DFT results

Ag3Ni in Pmmm, no. 47 by HSE06 => v_t (polycrystal) 1.607 km/s, elastic Debye temperature θ_D 215.3 K
AuCNS in R3m, no. 160 by AFQMC => cohesive energy 4.229 eV atom⁻¹
BIr in P6_3/mmc, no. 194 by r2SCAN => heat of formation -0.22 eV atom⁻¹
CuGeInS4 in I-4, no. 82 by PET-OMat-S (machine-learned potential) => V/N 23.0 Å³/atom
BiHf3 in Pm-3n, no. 223 by r2SCAN => heat of formation -0.05 eV atom⁻¹
Mg4P2RbSb in P4/mmm, no. 123 by PBEsol => theoretical smallest valence-to-conduction band gap at the same k-point 0.986 eV
CHf2N3V2 in Cmmm, no. 65 by PET-OMat-S (machine-learned potential) => heat of formation -1.24 eV atom⁻¹
AlInO6SnSr in R3, no. 146 by PBEsol => B_0 102 GPa
Bi2F8Mg in C2/m, no. 12 by r2SCAN+D3(BJ) => V/N 14.1 Å³/atom
Ag2SeTe2 in C2/m, no. 12 by HSE06 (remark: without LO-TO splitting) => maximum zone-center phonon frequency (no LO-TO splitting) 201 cm^-1
Ta3Nb4 in I4/mmm, -0.8% biaxial strain in the (001) plane by WC => N(E) within ~0.2 eV of E_F 1.501 states/eV per atom
Mn3Mo in Immm, -2.4% biaxial strain in the (001) plane, other dimensions held by optB86b-vdW => magnetic moment 0.71 μB per atom
HgS4Zn3 in R3m, no. 160 by r2SCAN => V/N 21.0 Å³/atom
CsN2P in Fd-3m, no. 227 by PET-OMat-S (machine-learned potential) => V/N 14.2 Å³/atom
Rh4RuTi5 in P4/mmm, no. 123 by PBEsol => V/N 14.4 Å³/atom
CLaSi2V2 in P4/mmm, no. 123 by LDA (remark: without LO-TO splitting) => maximum zone-center phonon frequency (no LO-TO splitting) 636 cm^-1
AsGa2In2P2Sb in P2, no. 3, +1% biaxial strain in the (100) plane by r2SCAN => a-axis lattice constant 5.819 Å, length of lattice vector b 5.991 Å, c-axis lattice parameter 5.949 Å, mass per unit volume 5.027 g/cm^3, average nearest-neighbor distance ⟨d_NN⟩ 2.500 Å, d_min(In–first shell) 2.580 Å
YAgSe2 in P-421m by HSE06 => theoretical bandgap 1.84 eV
Al3NP2 in P3m1, no. 156, at 10 GPa by HSE06 => theoretical smallest valence-to-conduction band gap at the same k-point 0.980 eV
hexagonal Al4C4Si, +1.5% uniaxial strain along [11-20] by PBEsol => static relative permittivity 16.0
RhTi in Cmmm, no. 65 by r2SCAN => V/N 14.7 Å³/atom [experiment: RhTi (P4/mmm): volume 14.60 Å³/atom (diffraction)]
AgCdZr in P6_3/mmc, no. 194 by BLYP => V/N 21.1 Å³/atom
AlGaZn in F-43m, no. 216 by LDA (remark: without LO-TO splitting) => maximum zone-center phonon frequency (no LO-TO splitting) 237 cm^-1
BaInSr2 in P4mm, no. 99 by HSE06 => N(E) within ~0.2 eV of E_F 0.533 states/eV per atom, mean carrier speed at the Fermi energy 4.027 10⁵ m/s
Li2TlAsBr6 in R-3 by PET-OMat-S (machine-learned potential) => VRH shear modulus G 7.04 GPa, Hill-averaged Young's modulus 18.03 GPa, C11 29.75 GPa, C12 9.68 GPa, C13 7.01 GPa, C33 19.48 GPa
SrLaSi2 in Cmcm by HSE06 => N(E) within ~0.2 eV of E_F 0.477 states/eV per atom
CdGeNa2S4 in I-4, no. 82 by SCAN+rVV10 (remark: doubtful) => directionally averaged hole effective mass (harmonic mean) 0.721 m₀
Hf2CdC in R3m by HSE03 => N(E) within ~0.2 eV of E_F 0.440 states/eV per atom, mean carrier speed at the Fermi energy 4.467 10⁵ m/s
GeSi5C2 in Amm2, at 3 GPa by r2SCAN => a-axis lattice constant 3.413 Å, length of lattice vector b 6.924 Å, c-axis lattice parameter 10.01 Å, mass per unit volume 3.329 g/cm^3, average nearest-neighbor distance ⟨d_NN⟩ 2.058 Å, d_min(Si–first shell) 1.974 Å
NbPZr in I4/mmm, no. 139 by r2SCAN+SOC => heat of formation -1.13 eV atom⁻¹
AgAl4Pt2Rh in P4mm, no. 99 by PET-OMat-S (machine-learned potential) => heat of formation -0.75 eV atom⁻¹
As5BGa4 in I-4m2, no. 119, +2% uniaxial strain along [100], other dimensions held by CHGNet 0.3.0 (machine-learned potential) (remark: without LO-TO splitting) => maximum zone-center phonon frequency (no LO-TO splitting) 335 cm^-1